Computed values

At the r2SCAN level, Zr2WNi in P4/mmm shows a volume of 18 Å³/atom.
At the LDA level, Cu2CrS4 in #111 shows an energy of formation of -0.5 eV/atom.
At the r2SCAN level, 4H-Ag (under biaxial strain of -1% in the (0001) plane) shows a density of states within about 0.2 eV of the Fermi level of 0.264 states/eV per atom, a mean Fermi velocity of 14.29 10⁵ m/s and a mean in-plane stress, positive in tension of -1.983 GPa.
At the vdW-DF3-opt2 level, SrLaPt2As2 in #164 shows a volume of 23 Å³/atom.
According to AK13, TiSi4C5 in #44 has a hole mass (harmonic mean over directions) of 0.905 m_e.
At the MACE-MPA-0 (machine-learned potential) level, Sn8GeSi in #82 shows an energy of formation of 0.1 eV/atom.
According to EAM (force field), L12-ordered CoPd3 (remark: without LO-TO splitting) has a top optical phonon of 232 cm-1.
At the MACE-MPA-0 (machine-learned potential) level, GaAlBAs3 in #44 shows an energy of formation of -0.1 eV/atom.
According to SCAN+rVV10, Rb2CsKAg4Se4 in #12 has a volume of 29 Å³/atom.
According to PET-MAD-S 1.6 (machine-learned potential), MgLuCuP2 in #156 has a volume of 18 Å³/atom.
At the r2SCAN-L level, Ga5Sb3N6As2 in #156 shows a density of states within about 0.4 eV of the Fermi level of 0.264 states/eV per atom.
At the PBEsol level, ZrSiO4 in I41/amd shows a volume of 11 Å³/atom. Measurements on ZrSiO4 (I41/amd) find a volume of 10.94 Å³/atom (diffraction).
At the HSE06+D3(BJ) level, Sb2PS2 in C2/m shows a volume of 22 Å³/atom.
According to GW (G0W0 from r2SCAN), Sn2GeSi in R3m (-3% biaxial strain in the (0001) plane) (remark: doubtful) has a theoretical smallest direct gap of 0.760 eV.
According to r2SCAN, BaCdIn3 in I-4m2 has an elastic constant C33 of 74.50 GPa, an elastic constant C44 of 21.95 GPa, a Poisson's ratio (Hill average) of 0.276, a longitudinal speed of sound in a polycrystal of 3.229 km/s, a transverse speed of sound in a polycrystal of 1.796 km/s and an elastic Debye temperature of 192.8 K.
According to AFQMC, TlHS in #2 has a cohesive energy of 2.627 eV/atom.
According to PET-OMat-S (machine-learned potential), Ca2LaNi in #99 (remark: without LO-TO splitting) has a top optical phonon of 168 cm-1.
According to r2SCAN, Sc2RhZn in #123 has an energy of formation of -0.7 eV/atom.
At the HSE06+D3(BJ) level, Sb2SeS3 in #8 shows a volume of 24 Å³/atom.
According to HSE03, FePt2Ni in #123 (under biaxial strain of +1% in the (001) plane, other dimensions fixed) has a density of states within about 0.2 eV of the Fermi level of 0.306 states/eV per atom, a spin polarisation near the Fermi level of -46.53 %, a largest spin moment on one atom of 3.757 μB, an energy relative to the unstrained cell of 3.876 meV/atom and a mean in-plane stress, positive in tension of 4.453 GPa.
According to LDA, Cu4TiSe4 in #121 (remark: doubtful) has a hole mass (harmonic mean over directions) of 1.079 m_e.
According to r2SCAN+rVV10, LuLaN2 in #166 has a hole mass (harmonic mean over directions) of 0.454 m_e.
At the r2SCAN level, Cs3As2Cl9 in #164 (remark: without LO-TO splitting) shows a top optical phonon of 320 cm-1.
At the HSE06 level, NbNi in P4/mmm (on the lattice of VNi) (remark: without LO-TO splitting) shows a top optical phonon of 344 cm-1.
According to PET-OMat-S (machine-learned potential), Mn2N in Pnnm has a shear modulus (Hill average) of 90.09 GPa, a Young's modulus (Hill average) of 218.2 GPa, a Poisson's ratio (Hill average) of 0.211, a longitudinal speed of sound in a polycrystal of 5.921 km/s, a transverse speed of sound in a polycrystal of 3.583 km/s and an elastic Debye temperature of 551.5 K.
At the optB86b-vdW level, Ti4Ga3 in #191 shows an energy of formation of -0.5 eV/atom.
At the MGGAC level, 2H-CuAlO2 in P63/mmc (+1.6% biaxial strain in the (10-10) plane, other dimensions held) shows a theoretical band gap of 2.1 eV.
According to r2SCAN, MgZn3Te3Se in #38 (remark: doubtful) has a static permittivity of 10.
At the HSE06 level, CdZn3Se2Te2 in Pm (-1.2% biaxial strain in the (010) plane) shows a lowest optical phonon at the zone centre (negative if imaginary) of 40.85 cm⁻¹.
At the PBEsol level, Na2BF5 in #141 shows a shear modulus (Hill average) of 15.80 GPa, a Young's modulus (Hill average) of 40.27 GPa, an elastic constant C11 of 47.65 GPa, an elastic constant C12 of 16.47 GPa, an elastic constant C13 of 22.94 GPa and an elastic constant C33 of 48.41 GPa.
According to r2SCAN+D3(BJ), CaGe2O5 in P-1 (remark: doubtful: it includes the strain energy of another functional's geometry) has an energy of formation of -2.3 eV/atom.
According to HSE06, Rb2CP2 in C2/m has a theoretical smallest direct gap of 2.441 eV.